How well do first-principles methods describe NaZnP (P4/nmm)?

Lattice constant a: calculated: r²SCAN 4.028 Å; PBEsol 4.006 Å | experiment: 4.066 Å